DFT results

## Mo2SSe3 (C2/m)
SevenNet-0+D3(BJ) (machine-learned potential) results
mean atomic volume: 19 Å^3/atom

## CdS (P63/mmc)
GGA-PBEsol results
mean atomic volume: 20 Å^3/atom
lab value: CdS (F-43m): volume 24.81 Å³/atom (diffraction)

## chalcopyrite AgGaSe2
GGA-PBEsol results
mean atomic volume: 25 Å^3/atom
lab value: volume 24.42 Å³/atom (diffraction)

## Hf3Ti2MoN6 (P-62m)
PET-MAD-S 1.6 (machine-learned potential) results
mean atomic volume: 10 Å^3/atom

## Ru2Ir (C2/m)
PET-OMAD-S (machine-learned potential) results
mean atomic volume: 14 Å^3/atom

## trirutile MgTa2O6
SevenNet-l3i5 (machine-learned potential) results
mean atomic volume: 12 Å^3/atom
lab value: volume 11.38 Å³/atom (diffraction)

## Al2CS (R3m)
GGA-PBE results
mean atomic volume: 16 Å^3/atom

## monoclinic GaAlO3 (C2/m)
MACE-MPA-0 (machine-learned potential) results
mean atomic volume: 10 Å^3/atom

## Ag2CuAl2 (C2/m)
EAM (force field) results
mean atomic volume: 16 Å^3/atom

## TaVH (Cm)
GGA-PBEsol results
mean atomic volume: 11 Å^3/atom

## Pb2Ge2SSeTe2 (Pmm2)
GGA-PBE results
mean atomic volume: 29 Å^3/atom

## In4AlGaP4As2 (Cm)
PET-OMAD-S (machine-learned potential) results
mean atomic volume: 24 Å^3/atom